When La2MnNiO6 (P21/c) is measured, the band gap is 1.4 eV. HSE06 hybrid DFT gives double perovskite La2MnNiO6 (P2_1/c) a calculated band gap of 2.92 eV.
HSE12 predicts that the SrInAlTe4 (100) surface (P4/nbm) (film 8.2 angstroms in thickness) has a calculated band gap of 2.53 eV.
HSEsol predicts that a (110)-oriented slab of Y5RuCu4 (ca. 7 Å thick, outermost copper exchanged for gold) has a calculated band gap of 0.00 eV.
HSE06 hybrid DFT predicts that WRhPt (Imm2) has a calculated band gap of 0.00 eV.
r2SCAN meta-GGA gives the P4N6O (010) surface (Pnnm) (film 3.4 angstroms in thickness) a calculated band gap of 1.25 eV.
r2SCAN meta-GGA gives the BaSrCrO4 (010) surface (P2_1/m) (film 5.8 angstroms in thickness) a calculated band gap of 1.25 eV.
r2SCAN+D3(BJ)-ATM gives the (11-20) surface of MgCdZn2Te4 (R3m) (6.6 Å film) a calculated band gap of 2.22 eV.
HSE06 hybrid DFT gives Na5Cl4Br (C2/m) a calculated band gap of 5.77 eV.